Simulation summary

When SrSnP2O8 (space group P-3) is calculated with HSE06, the theoretical smallest direct gap is 6.208 eV, the hole mass (harmonic mean over directions) is 1.805 m_e, the shear modulus (Hill average) is 31.34 GPa, the Young's modulus (Hill average) is 77.79 GPa, the elastic constant C11 is 104.2 GPa and the elastic constant C12 is 12.19 GPa.
We ran LDA on β-sodium disulfide (+2% biaxial strain in the (0001) plane) and found that its theoretical smallest direct gap is 1.211 eV.
When AlGeSe (space group R-3m, #166) (on the lattice of AlGeTe) is calculated with r²SCAN0, the theoretical smallest direct gap is 1.862 eV.
When ZnGa2HfN4 (space group I-42m, #121) is calculated with evGW0@PBEsol, the theoretical smallest direct gap is 3.901 eV.
When Na2Bi2O2SSe (space group P4mm, #99) (-1.5% uniaxial strain along [001]) is calculated with DD-RSH-CAM, the theoretical smallest direct gap is 2.304 eV.
We ran DD-RSH-CAM on lutetium niobate (space group C2/m, #12) and found that its theoretical smallest direct gap is 6.918 eV.
When SrZrP2O8 (space group C2/m, #12) is calculated with HSE06, the theoretical smallest direct gap is 5.877 eV.
We ran r2SCAN on Al8P5Sb3 (space group Pm, #6) (on the lattice of Ga8P5Sb3) and found that its theoretical smallest direct gap is 0.740 eV.
We ran GLLB-SC on CdZn2Se3 (space group P3m1) and found that its theoretical smallest direct gap is 1.613 eV.
Experiment gives unstrained ZnO (P63mc) a band gap of 3.3 eV (298 K). We ran LDA on zinc(II) oxide (+1.2% biaxial strain in the (10-10) plane) and found that its theoretical smallest direct gap is 0.667 eV.
When Mg2ZrO4 (space group C2/m, #12) is calculated with RS-DDH, the theoretical smallest direct gap is 6.631 eV.
When SrGeS2 (space group R-3m, #166) is calculated with DD-r²SCANH, the theoretical smallest direct gap is 2.489 eV.
When Al0.2Ga0.8As (alloy, F-43m) is measured, the band gap is 1.76 eV (film, low temperature, -400 mV bias, photocurrent onset). We ran HSE06 on AlGa4As5 (space group R3m, #160) and found that its theoretical smallest direct gap is 1.539 eV.
We ran HISS on TaRuCoMg (space group F-43m, #216) (remark: doubtful) and found that its theoretical smallest direct gap is 0.603 eV.
We ran rVV10 on carbon dioxide (space group R-3m, #166) and found that its theoretical smallest direct gap is 7.123 eV.
We ran HISS on YLuO3 (space group Pnma, #62) and found that its theoretical smallest direct gap is 7.001 eV.
We ran HISS+SOC on ZrOSe (space group P4/nmm, #129) and found that its theoretical smallest direct gap is 1.529 eV.
We ran HSE06 on LiRhS2 (space group P-3m1, #164) and found that its theoretical smallest direct gap is 2.199 eV.
We ran GW (G0W0 from HSE06) on Pb2GeSe2Te (space group P3m1, #156) and found that its theoretical smallest direct gap is 1.065 eV.
When CdZn3Se3Te (space group R3m, #160) is calculated with HSE06, the theoretical smallest direct gap is 1.444 eV.
We ran HSE06 on BaGaAs (space group P3m1, #156) and found that its theoretical smallest direct gap is 0.978 eV.
We ran HSE06 on Ca2SnTe3 (space group Immm) and found that its theoretical smallest direct gap is 1.606 eV.
When Ga6P2As3Sb (space group P-4m2, #115) (+2% biaxial strain in the (001) plane) is calculated with r2SCAN, the theoretical smallest direct gap is 0.833 eV.
When Sr2ScO3H (space group I4mm, #107) is calculated with DD-r²SCANH, the theoretical smallest direct gap is 6.867 eV.
We ran r²SCAN0 on BeZn2STe2 (space group P6_3mc, #186) and found that its theoretical smallest direct gap is 2.453 eV.
When Cd7S4Te3 (space group R3m, #160) is calculated with r2SCAN, the theoretical smallest direct gap is 0.242 eV.
We ran evGW0@r²SCAN on Be2PN3 (space group Cmc2_1, #36) and found that its theoretical smallest direct gap is 7.007 eV.
As measured, Cu2InGaSe2S2 (alloy, I-42d) has a band gap of 1.56 eV (nanostructure, 295 K, optical absorption). When Cu2InGaSe2S2 (space group Fmm2, #42) (-0.75% uniaxial strain along [010]) is calculated with PBEsol (remark: doubtful: the gap is so narrow that the bands may be crossed or inverted), the theoretical smallest direct gap is 0.095 eV.
When InGaAlN3 (space group P6_3mc, #186) is calculated with rev-vdW-DF2, the theoretical smallest direct gap is 0.923 eV.
We ran r²SCAN50 on Au2ZnGeS4 (space group I-42m, #121) and found that its theoretical smallest direct gap is 3.403 eV.
We ran OFR2 on KNa2As (space group R3m, #160) (on the lattice of KNa2P) (remark: doubtful: the gap is so narrow that the bands may be crossed or inverted) and found that its theoretical smallest direct gap is 0.171 eV.
When MgTl2Se4 (space group R-3m) is calculated with M06-SX, the theoretical smallest direct gap is 0.968 eV.